Simulation summary

Within r²SCAN, Ti3Sn [Pm-3m] is found to have a volume of 18 Å³ per atom. Experiment gives TaSi2 (P6422) a volume of 14.47 Å³/atom (diffraction). Within r²SCAN, C40 TaSi2 is found to have a volume of 14 Å³ per atom. Measurements on Ba3Nb2O8 (R-3m) find a volume of 17.29 Å³/atom (diffraction). palmierite-type Ba3Nb2O8 was studied in r²SCAN, where its volume equals 17 Å³ per atom. Cu2BeGeSe4 [I-4] was studied in r2SCAN+rVV10, where its volume equals 20 Å³ per atom. SrGeSe2 [Pmc21] was studied in r2SCAN+rVV10, where its volume equals 26 Å³ per atom.